First-principles data

InAl2NP2 (I-4m2), (100) surface, 9.4 Å film | TASK | ionisation energy 4.87 eV
CaY2ZrP4 (P2/m, No. 10), substitutional Ti on the Zr site, 1 out of 4 | r²SCAN | energy of substitution 1.39 eV
V3Mo (0 1 0) surface (Immm, No. 71), d_slab = 12.8 Å | r2SCAN+rVV10 | surface energy per unit area 3.07 J/m2
SnGe5Si8 (R3m, No. 160), neutral H at an interstitial site, supercell size: 42 atoms | HSE | DOS near E_F (about ±0.4 eV) 0.057 states/eV per atom
Sc4TiIr5 (P4/mmm, No. 123), substitutional Nb on the Ti site, 1 out of 4 | GGA-PBEsol | DOS near E_F (about ±0.4 eV) 0.478 states/eV per atom
Sc2Ge (0 0 1) surface (P4/nmm, No. 129), d_slab = 14.8 Å | DFT-LDA | electron work function 3.33 eV
HoPdBi (F-43m, No. 216) | MGGAC | DOS near E_F (about ±0.2 eV) 2.508 states/eV per atom | ⟨v_F⟩ 0.856 10⁵ m/s | spin polarization around the Fermi energy -88.36 % | largest local spin magnetic moment μ_spin 3.550 Bohr magnetons
SrPbZn2O2S2 (P3m1, No. 156), 2D sheet, number of layers: 1 | r2SCAN+rVV10 (remark: doubtful) | electron affinity (EA) 5.82 eV
LaAu2 (Imma, No. 74) | GGA-PBEsol | DOS near E_F (about ±0.2 eV) 0.772 states/eV per atom
ZrPt2Si2 (P4/nmm, No. 129) | GGA-PBEsol | a-axis length 3.880 angstrom | lattice constant c 10.58 angstrom
Sc3As2Se (C2/m, No. 12), substitutional Ge on the As site, 1 out of 10 | r²SCAN | a-axis length 6.700 angstrom | b 11.63 angstrom | lattice constant c 3.870 angstrom | average distance from the impurity site to the 6 nearest atoms 2.699 angstrom | change in average atomic volume 0.253 %
La3AlO (Cmcm, No. 63) | HSE | DOS near E_F (about ±0.4 eV) 0.674 states/eV per atom
Hf2RuSi2 (C2/m, No. 12) | GGA-PBEsol | bulk modulus B_0 182 GPa
C54 TiGe2 (0 0 1) surface (Fddd, No. 70), d_slab = 10.9 Å | GGA-PBEsol | average nearest-neighbor distance ⟨d_NN⟩ 2.613 angstrom | slab thickness between the outermost nuclei 8.975 angstrom | minimum interatomic distance 2.563 angstrom
Cs2MnZnF6 (Fm-3m), In substituting for Zn, 1 in 4 | r²SCAN (remark: doubtful) | total spin moment per cell 19 Bohr magnetons
Hf6NS (P-31c, No. 163) | GGA-PBEsol | DOS near E_F (about ±0.4 eV) 0.521 states/eV per atom
RhAsTe (0 1 0) surface (P2_1/c, No. 14), d_slab = 6.2 Å | HSE (remark: doubtful: this k-mesh is coarse for a metal) | ionisation energy 4.92 eV
BiSeI (P2_1/m, No. 11), 2D sheet, 3-layer | HSE06+D3 | calculated minimum direct band gap 2.324 eV | m_h* (harmonic average over directions) 1.492 m₀ [expt.: BiSeI (Pnma): smallest direct gap = 1.39 eV (film, room-temperature photoluminescence peak)]
SrCaHgP2 (Cmc21), (100) surface, 8.5 Å film | r²SCAN | calculated band gap 1.04 eV
ZrNi2Sn (Fm-3m, No. 225) | SevenNet-l3i5 (machine-learned potential) | atomic volume 15.7 Å³/atom [expt.: volume = 15.38 Å³/atom (diffraction)]
6H-PbI2 (P3m1, No. 156), 2D sheet, 3-layer | DFT-LDA | ionisation energy 6.46 eV
SrCa3Rh (P-1, No. 2) | HSE | DOS near E_F (about ±0.4 eV) 0.563 states/eV per atom
W2Mo2S5Te3 (Pm), Sb substituting for Te (site 1 of 3), 1 in 6 | r2SCAN+D3(BJ) | calculated widest gap in the density of states around E_F 0.391 eV | calculated gap between the highest occupied and lowest unoccupied levels 0.000 eV
ordered Hf0.25Zr0.25Ti0.5S2 (C2/m, No. 12) | MACE-MPA-0+D3(BJ) (machine-learned potential) (remark: without LO-TO splitting) | highest-frequency Γ mode without LO–TO splitting 343 1/cm
CaRh2Al2 (P4/nmm, No. 129), neutral Rh vacancy (5-fold site), supercell size: 30 atoms | r²SCAN | average outward relaxation of the first-neighbor shell around the defect 0.009 angstrom | maximum host-atom displacement Δr_max 0.086 angstrom
CuInSn (1 0 0) surface (P4/nmm, No. 129), d_slab = 4.5 Å | r²SCAN | surface energy per unit area 0.63 J/m2
Y2OsNiSi2Ge2 (Pm) | vdW-DF-cx (remark: doubtful: it includes the strain energy of another functional's geometry) | E_mix (ref. Y2OsNiGe4 and Y2OsNiSi4, both Amm2) 5.102 meV/atom
ordered Mg0.5Zn0.5S0.25Se0.25Te0.5 (P-4, No. 81) | MACE-MPA-0+D3(BJ) (machine-learned potential) | bulk modulus B_0 51 GPa
Pt2AgGa2 (P4/mbm, No. 127), neutral Pt vacancy, supercell size: 30 atoms | HSE | DOS near E_F (about ±0.4 eV) 0.198 states/eV per atom
Cd2SeTe (I-42d), (110) surface, 6.7 Å film | HSE | average nearest-neighbor distance ⟨d_NN⟩ 2.653 angstrom | slab thickness between the outermost nuclei 5.050 angstrom | minimum interatomic distance 2.586 angstrom
YTi2S4I (1 0 1) surface (P4/mmm, No. 123), d_slab = 4.1 Å | PET-OMAD-S (machine-learned potential) | surface energy per unit area 0.34 J/m2
AgCu2Al4 (1 0 0) surface (I4mm, No. 107), d_slab = 4.1 Å | GGA-PBEsol (remark: doubtful: the cell's symmetry or starting geometry may have kept it from a lower structure) | electron work function 4.31 eV